First-principles data

LiI in Fm-3m by MS2 => isotropic shear modulus 14.7 GPa, isotropic Young's modulus 36.1 GPa, ν (polycrystalline) 0.224, elastic stiffness coefficient c11 37.8 GPa, elastic stiffness coefficient c12 13.7 GPa, elastic stiffness coefficient c13 13.7 GPa [experimental value: shear modulus 10.89 GPa (NaCl structure, polycrystal, 298 K, Voigt-Reuss-Hill average of single-crystal constants, from single-crystal elastic constants), Young's modulus 27.45 GPa (NaCl structure, polycrystal, 298 K, Voigt-Reuss-Hill average of single-crystal constants, from single-crystal elastic constants), Poisson's ratio 0.264 (single crystal, 300 K), C11 28.5 GPa (NaCl type, 298 K, adiabatic), C12 14 GPa (NaCl type, 298 K, adiabatic)]
rock-salt magnesium monosulfide in Fm-3m by r2SCANh => isotropic shear modulus 58.1 GPa, isotropic Young's modulus 140 GPa, ν (polycrystalline) 0.210, elastic stiffness coefficient c11 153 GPa, elastic stiffness coefficient c12 44.6 GPa, elastic stiffness coefficient c13 44.6 GPa
orthorhombic dicalcium cuprate in Immm by HSE06+D3 => isotropic shear modulus 77.5 GPa, isotropic Young's modulus 195 GPa, ν (polycrystalline) 0.256, elastic stiffness coefficient c11 205 GPa, elastic stiffness coefficient c12 40.6 GPa, elastic stiffness coefficient c13 46.1 GPa
diamond-cubic germanium by r2SCAN+D4 => isotropic shear modulus 55.9 GPa, isotropic Young's modulus 134 GPa, ν (polycrystalline) 0.196, elastic stiffness coefficient c11 129 GPa, elastic stiffness coefficient c12 45.8 GPa, elastic stiffness coefficient c13 45.8 GPa [experimental value: shear modulus 53.82 GPa (cubic, 298 K), Young's modulus 131.6 GPa (isotropic aggregate from single-crystal data), Poisson's ratio 0.278 (diamond cubic, 125 to 375 K), C11 128.35 GPa (single crystal, 298 K), C12 48.3 GPa (single crystal, 300 K)]